Compound  Space group  System  measured  Method  Remark  Result
InCo2Zr2  P4/mbm, tetragonal  -  -  PBE  -  net magnetic moment 0.0 μB per atom
HfC  P3m1, trigonal  -  HfC (cubic, Fm-3m): density 12.7 g/cm³  rVV10  -  density 10.75 g/cm³; mean distance to the nearest neighbour 2.066 Å; lattice constant a 3.252 Å; lattice constant c 9.641 Å; mean distance from the Hf site to its first shell of neighbours 2.166 Å
Pd3Co2Si10  I4/mmm, tetragonal  -  -  PBE  -  density of states within about 0.4 eV of the Fermi level 0.264 states/eV per atom
Li2MnTa3O8  R3m  +3% uniaxial strain along [0001]  -  PW91  -  density of states within about 0.4 eV of the Fermi level 0.281 states/eV per atom; spin polarisation near the Fermi level 7.09 %; largest spin moment on one atom 4.027 μB
Ni2CoLu4  P-3, trigonal  -  -  PBE  -  lattice constant a 11.04 Å; lattice constant c 3.989 Å
Ge3Sn  P6_3mc, hexagonal  -  -  HSEsol  doubtful: the step to a band edge, which was taken from another method's bands, may not hold here  calculated band gap 0.0 eV
ReMoP2Br2  P-6m2, hexagonal  -  -  LDA  doubtful: it includes the strain energy of another functional's geometry  formation energy -0.2 eV per atom
TaVSe5  I4mm  at 2 GPa  -  PBE  -  change in volume -5.362 %
SiO2  P6_222, hexagonal  +3% (10-10) biaxial strain  unstrained SiO2 (P42/mnm): optical gap 8.75 eV (single crystal, 290 K, optical absorption threshold)  GW (G0W0@PBE)  -  calculated smallest direct gap 8.572 eV
LaYH6O6  P-6  -2.4% biaxial strain in the (0001) plane  -  PBEsol  -  calculated smallest direct gap 3.740 eV
PtSSe  -  nanosheet  -  PBEsol  -  lowest optical phonon at the zone centre (negative if imaginary) 208.1 cm⁻¹
AlAgTe2  R-3m, rhombohedral  -  -  PBE  -  density 6.462 g/cm³; mean distance to the nearest neighbour 2.889 Å; lattice constant a 4.090 Å; lattice constant c 20.76 Å; mean distance from the Ag site to its 6 nearest neighbours 3.010 Å
LuYLa2O6  Pm, monoclinic  -  -  revPBE  -  hole mass (harmonic mean over directions) 1.880 m_e
ZnPbSeTe  P3m1, trigonal  -  -  PBE  -  formation energy -0.4 eV per atom
Sn2NaAs2  R-3m, rhombohedral  +1.5% equibiaxial strain in (0001), other strain components zero  -  r2SCAN  -  mean distance to the nearest neighbour 2.792 Å; shortest distance from Sn to its first shell of neighbours 2.712 Å; longest distance from Sn to its first shell of neighbours 2.712 Å
In2GaAlP4  P-4m2  -0.5% biaxial strain in the (001) plane  -  LDA  -  mean electron effective mass 0.11 electron masses